crystal, symmetry, case, method, remark, "theoretical direct gap Eg,dir [eV]", experiment
CaPbZr2S6, No. 25, -, DFT (PBEsol), -, 0.779, -
LaBiAl2O6, No. 121, -, TPSS, -, 2.650, -
Cu2PbGeSe4, I-4, -4.5% biaxial strain in the (001) plane, DFT (PBE), doubtful: the gap is so narrow that the bands may be crossed or inverted, 0.510, -
CaHfTa2O8, P2, -2.4% uniaxial strain along [001], optB88-vdW, -, 4.064, -
ordered Cd0.5Zn0.5Se, No. 115, -, GW (G₀W₀@PBEsol), -, 1.531, "Cd0.5Zn0.5Se (alloy, F-43m): band gap 2.1 eV (experimental value quoted from Adachi's 2009 compilation)"
Ge3N4, I-43d, at 15 GPa, rSCAN, -, 3.153, -
CuTe2Br, -, sheet, HSE06 hybrid DFT, -, 2.150, -
InGa3Se3S, No. 156, (0001) plane strained biaxially by -2.4%, revPBE+D3(BJ), -, 1.381, -
BiSbSeTe2, No. 8, +2% biaxial (001) strain at constant perpendicular cell length, r²SCAN0, -, 1.284, -
HfSSe, No. 156, -, GW (G₀W₀@PBE), -, 2.506, -
Si2COS, No. 9, "ε_[010] = -2.4%, uniaxial", PBE0@PBE, -, 4.727, -
Ruddlesden–Popper Li2SrNb2O7, No. 63, (001) plane strained biaxially by -0.75%, HSE06@PBE, -, 3.726, -